Simulation summary

crystal	space group	system	theory	remark	result	measured
rock-salt BaTe	Fm-3m	-1.5% uniaxial strain along [110]	PBEsol	-	mass per unit volume 5.274 g/cm^3; nearest-neighbor distance averaged over all atoms 3.464 Å; shortest Ba nearest-neighbour distance 3.464 Å; d_max from Ba to its first coordination shell 3.477 Å; ⟨ε⊥⟩ 0.478 %	unstrained BaTe (Fm-3m): density 5.13 g/cm³ (298 K)
A15 V3Sn	Pm-3n	-	PBEsol	-	E_f -0.11 eV per atom	formation enthalpy -66.9 kJ/mol, or -0.173 eV/atom (cubic, 298 K)
cubic K₂NaAlF₆	Fm3̄m, cubic	-	HSE06	-	calculated band gap 9.42 eV	-
L12 YIn₃	-	-4.5% biaxial strain in the (001) plane	LDA	doubtful	avg. Fermi velocity vF 6.593 10⁵ m/s	-
trigonal TaHfC₂	P3̄m1, trigonal	-	PBEsol	-	mean atomic volume 12.2 Å^3/atom	-
rhombohedral GaAlN₂	R3̄m, rhombohedral	+1.6% uniaxial strain along [0001], other dimensions held	HSE06@PBE	-	calculated direct gap Eg,dir 4.042 eV	-
rock-salt MgSe	Fm-3m	at 6 GPa	PBEsol	-	Voigt–Reuss–Hill shear modulus 54.59 GPa; VRH Young's modulus 135.9 GPa; C11 180.3 GPa; C12 42.95 GPa; C44 46.79 GPa	-
L12 Pt₃Pb	Pm3̄m, cubic	-	PBEsol	-	mass per unit volume 19.65 g/cm^3; nearest-neighbor distance averaged over all atoms 2.872 Å; lattice constant a 4.061 Å; Pt-site bond length averaged over the 12 nearest neighbours 2.872 Å	a = 4.058 Å (L1_2)
AlBNAs	R3m	-	r2SCAN	-	mean atomic volume 12.4 Å^3/atom	-
WGeSi	P4/nmm	-	r2SCAN	-	C33 460.9 GPa; C44 192.7 GPa; intraband plasma frequency ωp (isotropic average) 2.647 eV; intraband plasma energy for polarisation parallel to the basal plane 2.518 eV; c-axis unscreened plasma energy 2.888 eV; directionally averaged resistivity–mean free path product 50.21 10⁻¹⁶ Ω m²	-
cubic LiGa₂Sn	Fm3̄m, cubic	on the lattice of LiAg2Sn	PBEsol	-	nearest-neighbor distance averaged over all atoms 2.836 Å; Ga-site bond length averaged over the 8 nearest neighbours 2.836 Å	-
cubic HgF₂	-	-	TPSS	-	conduction-band effective mass 0.30 m₀	-
L10 PdAu	P4/mmm	-	PET-OMAD-S (machine-learned potential)	-	Voigt–Reuss–Hill shear modulus 36.52 GPa; VRH Young's modulus 102.5 GPa; Γ-point frequency of the computational cell's topmost phonon branch 195.1 cm^-1; enthalpy of mixing ΔH_mix with respect to pure Fm3̄m palladium and Fm3̄m gold -85.65 meV/atom; Poisson's ratio (Voigt–Reuss–Hill average) 0.404; longitudinal sound velocity vl (polycrystalline) 3.751 km/s	-
1T-SnSe₂	P3̄m1, trigonal	-	PBE+D3(BJ)	-	C44 10.44 GPa; Poisson's ratio (Voigt–Reuss–Hill average) 0.267	-
NaLi2Co3O6	C2/m	-	PET-OMAD-S (machine-learned potential)	-	bulk modulus B 154 GPa	-
tetragonal HfZrTiN₃	I4mm, tetragonal	-	PBEsol	without LO-TO splitting	highest-frequency Γ mode without LO–TO splitting 628 cm^-1	-
tetragonal Ta₂RuAg	I4/mmm, tetragonal	-	r2SCAN	-	basal-plane ρλ 8.448 10⁻¹⁶ Ω m²; ρλ product along [001] 9.294 10⁻¹⁶ Ω m²	-
B3 MgTe	-	-	r²SCAN+SOC	-	mean atomic volume 33.7 Å^3/atom	MgTe (P63mc): volume 32.42 Å³/atom (diffraction)
half-Heusler TiPtGe	F-43m	at 6 GPa	PBEsol	-	mean atomic volume 16.7 Å^3/atom	-
tetragonal LiBeAs	P4/nmm, tetragonal	-	PBEsol	without LO-TO splitting	highest-frequency Γ mode without LO–TO splitting 565 cm^-1	-
β1-Cu3Al	Fm-3m	+1.6% biaxial strain in the (001) plane	PET-OMat-S (machine-learned potential)	without LO-TO splitting	highest-frequency Γ mode without LO–TO splitting 283 cm^-1	-
rock-salt RbBr	Fm3̄m, cubic	-	PBE	-	bulk modulus B 12 GPa	bulk modulus 13.016 GPa (isothermal)
rhombohedral NaNCO	R3m, rhombohedral	+2% biaxial strain in the (0001) plane	PBEsol	-	C13 17.62 GPa; C33 80.29 GPa; C44 1.90 GPa; strain energy per atom 1.008 meV/atom; average in-plane stress (tensile positive) 0.719 GPa; Poisson's ratio (Voigt–Reuss–Hill average) 0.380	-
trigonal NiCuAl	P3m1, trigonal	-	r2SCAN	-	C13 93.36 GPa; C33 308.8 GPa; C44 57.76 GPa; intraband plasma frequency ωp (isotropic average) 6.022 eV; intraband plasma energy for polarisation parallel to the basal plane 5.452 eV; c-axis unscreened plasma energy 7.025 eV	-